Calculated properties

formula & symmetry & case & functional & calculated smallest direct gap [eV] & measured \\
\hline
SnGe2N4 & P2_1/m & -1.5% biaxial strain parallel to (100) & PBE0@PBE & 3.319 & - \\
ScInN2 & R-3m & - & PBEsol & 2.519 & - \\
lonsdaleite Si & - & +1% biaxial (10-10) strain at constant perpendicular cell length & GW (G₀W₀@LDA) & 1.490 & unstrained Si (Fd-3m): smallest direct gap = 3.4 eV (298 K, at Γ) \\
B2NP & R3m & - & B3LYP & 2.975 & - \\
MgZn4O5 & P3m1 & - & HSE06@PBE & 2.769 & Zn0.8Mg0.2O (alloy, Fm-3m): smallest direct gap = 4.73 eV (film, abstract says band gap) \\
SrPbTi2O6 & Fm-3m & - & PBEsol & 1.947 & - \\
BaHf2O5 & C2/m & - & PBE & 3.987 & - \\
InS & - & freestanding sheet & PBE & 1.792 & - \\
Ba2ScNbO6 & P4/mmm & - & PBE0 & 2.643 & - \\
GeSn3O4 & Cm & - & rev-vdW-DF2 & 1.845 & - \\
γ-CuI & F-43m & - & mBJ & 2.336 & band gap = 3.12 eV \\
Sr2AlTaO6 & P4/mmm & - & PBE & 1.741 & - \\
InAlPAs & R3m & +2% biaxial (0001) strain at constant perpendicular cell length & HSE06@PBE & 1.333 & - \\
Al2S3 & Cc & cell parameters taken from Ga2S3 & GW (G₀W₀@PBE) & 4.417 & unstrained Al2S3 (α, P61): band gap = 4.1 eV (300 K) \\
Cs2FCl & R-3m & - & HSE06@PBE & 6.343 & - \\
LiBiO3 & R-3 & cell parameters taken from LiNbO3 & HSE06@PBE & 3.010 & unstrained LiBiO3 (Pccn): band gap = 1.63 eV \\